Within PET-OMat-S (machine-learned potential), gadolinium cuprate (space group No. 139) is found to have a mean atomic volume of 13.0 Å³/atom. Measurements on it find a volume of 12.75 Å³/atom (diffraction). MgNa₂SnS₄ (space group No. 82) was studied in r²SCAN, where its elastic constant C13 equals 28.63 GPa, its elastic constant C33 equals 23.72 GPa, its elastic constant C44 equals 17.72 GPa, its Poisson's ratio (Voigt–Reuss–Hill average) equals 0.352, its polycrystalline longitudinal sound velocity equals 3.960 km s⁻¹ and its shear sound speed (polycrystalline) equals 1.893 km s⁻¹. Mg₃HgZnTe₅ (space group No. 160) was studied in r²SCAN, where its mean atomic volume equals 33.0 Å³/atom. ZrTeS₄ (space group No. 10) was studied in rev-vdW-DF2, where its Voigt–Reuss–Hill shear modulus equals 22.92 GPa, its aggregate Young's modulus Y (VRH) equals 56.27 GPa and its Poisson's ratio (Voigt–Reuss–Hill average) equals 0.227. Zr₄Fe₂IrRh (space group No. 123) was studied in PBEsol, where its net magnetization equals 0.24 μB per atom. Within RS-DDH, Cu₂TeBr₆ (space group No. 148) is found to have a computed direct band gap of 2.215 eV. C₄H₂N₁₀O₇ (space group No. 7) (at 1.5 GPa) was studied in HSE06+D3(BJ) (remark: doubtful: the cell isn't fully relaxed), where its electron band mass equals 6.77 m₀. Within rev-vdW-DF2, LuSe₃ (space group No. 63) is found to have a computed energy gap of 0.00 eV. MgScHf (space group No. 107) was studied in MACE-MPA-0 (machine-learned potential), where its Voigt–Reuss–Hill shear modulus equals 37.64 GPa, its aggregate Young's modulus Y (VRH) equals 94.31 GPa, its elastic constant C11 equals 140.1 GPa, its elastic constant C12 equals 16.56 GPa, its elastic constant C13 equals 50.52 GPa and its elastic constant C33 equals 70.06 GPa. high quartz (silica) was studied in LDA (remark: doubtful), where its harmonic average of the effective mass of holes over crystal directions equals 2.674 m₀. Within Stillinger-Weber (force field), Cd₄SSeTe₂ (space group No. 121) (remark: without LO-TO splitting) is found to have a maximum zone-center phonon frequency (no LO-TO splitting) of 341 1/cm. HfTa₃Nb₃C₇ (space group No. 160) was studied in PBEsol, where its enthalpy of formation equals -0.72 eV per atom. C₅H₆N₂O₄ (space group No. 2) (at 1.5 GPa) was studied in r²SCAN+D3(BJ) (remark: doubtful), where its electron band mass equals 2.64 m₀. Ga₂AlAs₃ (space group No. 119) (-2.4% biaxial strain in the (001) plane) was studied in GFN1-xTB (tight binding), where its softest optical mode frequency at q = 0 (negative if unstable) equals 54.43 1/cm. MoPt₄Ni₃ (space group No. 139) (at 4.5 GPa) was studied in r²SCAN, where its unit-cell edge length a equals 3.818 Å, its lattice constant c equals 14.64 Å, its crystal density equals 16.37 g/cm3, its average distance from each atom to its closest neighbor equals 2.620 Å, its smallest first-neighbour distance of platinum equals 2.606 Å and its distance from Pt to its farthest first-shell neighbor equals 2.700 Å. Within HSE06+D3(BJ), Zr2PtS6 (space group C2/m) (at 6 GPa) is found to have a computed energy gap of 1.12 eV. Within HSE06, Ba4CaTe5 (space group R-3m) is found to have a mean atomic volume of 41.2 Å³/atom. Al4N3P (space group R3m) was studied in PET-OMat-S (machine-learned potential), where its bulk modulus K equals 140 GPa. Within HSE06, Ba₂MnSeO₆ (space group No. 123) (remark: not the ground state) is found to have a mean atomic volume of 12.8 Å³/atom. Within MACE-MPA-0 (machine-learned potential), VSTe (space group No. 24) is found to have a bulk modulus K of 15 GPa. Within PBEsol, RuCoNi (space group No. 156) is found to have a mean atomic volume of 11.6 Å³/atom. Within HSE06, CaMgTi₄O₁₀ (space group No. 38) (-1% uniaxial strain along [001]) is found to have a computed energy gap of 4.66 eV. Al₂GeSe (space group No. 122) (-0.8% biaxial strain in the (001) plane) was studied in HSE06, where its unit-cell edge length a equals 5.680 Å, its lattice constant c equals 11.67 Å, its crystal density equals 3.627 g/cm3, its average distance from each atom to its closest neighbor equals 2.456 Å, its smallest first-neighbour distance of germanium equals 2.429 Å and its distance from Ge to its farthest first-shell neighbor equals 2.429 Å. Ru₂Si (space group No. 194) was studied in SevenNet-0 (machine-learned potential), where its enthalpy of formation equals -0.34 eV per atom.